We ran HSE06 on Al5Ga3P4As4 (P1) and found that its calculated bandgap energy is 0.00 eV. We ran PET-OMat-S (machine-learned potential) on CoNiCu4Al4 (Cm) and found that its lowest optical phonon frequency at Γ (imaginary shown as negative) is 91.87 cm^-1. When Lu2SbBi (R-3m) is calculated with HSE06 (remark: without LO-TO splitting), the highest Γ-point phonon frequency is 137 cm^-1. When Hf3Pd2Al3 (P-62m) (-3% uniaxial strain along [1-100]) is calculated with r²SCAN+rVV10, the DOS near EF (about ±0.2 eV) is 0.506 states/eV per atom. We ran PET-OMat-S (machine-learned potential) on Sr2AgCd (P21/m) and found that its formation energy is -0.32 eV/atom. When CrZr2NbN4 (I-4m2) (spins ferromagnetic) is calculated with r2SCAN (remark: doubtful: it includes the strain energy of another functional's geometry), the formation energy is -1.45 eV/atom. We ran PBEsol on ZrCrIr6 (P4/mmm) (on the lattice of VCrIr6) and found that its magnetic moment per atom is 0.07 Bohr magnetons per atom. We ran r2SCAN on LiScTi2O6 (R3) and found that its calculated bandgap energy is 3.68 eV. When selenium(IV) oxide (Pmc21) (+1.5% biaxial strain in the (100) plane, other dimensions held) is calculated with r²SCAN+D3(BJ), the calculated Eg (direct) is 4.367 eV. We ran HSE06+D3(BJ) on C4H6N10 (P21/c) and found that its calculated Eg (direct) is 2.369 eV. When Ca2BiNbO6 (C2/m) (-3% uniaxial strain along [010]) is calculated with PBEsol, the V/N is 13.6 A^3/atom. When Ta3TiCr2Pt2 (I4mm) is calculated with HSE06, the calculated bandgap energy is 0.00 eV. We ran HSE06 on CdHgZn2Te4 (Pm) (+2.4% biaxial strain in the (001) plane, other dimensions held) and found that its calculated Eg (direct) is 0.976 eV, its directional harmonic mean hole mass ⟨1/mh*⟩⁻¹ is 0.213 m_0 and its half-trace of the in-plane stress tensor (compression negative) is 2.182 GPa. We ran r2SCAN on Ti3VO8 (C222) (-2.25% biaxial strain in the (100) plane, other dimensions held) and found that its half-trace of the in-plane stress tensor (compression negative) is -10.12 GPa. When Ti3Cu4 (I4/mmm) (-2.4% biaxial strain in the (001) plane) is calculated with PBEsol+SOC, the magnetic moment per atom is 0.06 Bohr magnetons per atom. When PtNi (P213) is calculated with EAM (force field) (remark: doubtful: the cell is unstable against strain in DFT), the compression modulus is 222 GPa. When Pb3SeTe2 (Pmmn) is calculated with PBEsol, the V/N is 31.8 A^3/atom. When ordered Sn0.2Si0.8C (R3m) is calculated with PBEsol (remark: without LO-TO splitting), the highest Γ-point phonon frequency is 911 cm^-1. We ran r2SCAN on ordered Mg0.5Cd0.5InCl3 (R3) and found that its conduction-band effective mass is 0.50 m_0. When Lu3MnFeSb3O14 (R-3m) (on the lattice of La3MnFeSb3O14) is calculated with r2SCAN, the magnetic moment per atom is 0.41 Bohr magnetons per atom. We ran HSE06 on CsKLaBiS4 (P2/m) and found that its formation energy is -1.42 eV/atom. When Ru3Mo4 (I4/mmm) (on the lattice of W3Mo4) is calculated with HSE06, the calculated bandgap energy is 0.00 eV. We ran r²SCAN+D3(BJ) on hafnium triselenide (P21/m) (+1% uniaxial strain along [100]) and found that its calculated bandgap energy is 0.57 eV. In experiments on unstrained HfSe3 (P21/m), the band gap is 1.02 eV. When LiHg2GaTe4 (I-4) is calculated with HSE06, the V/N is 32.3 A^3/atom.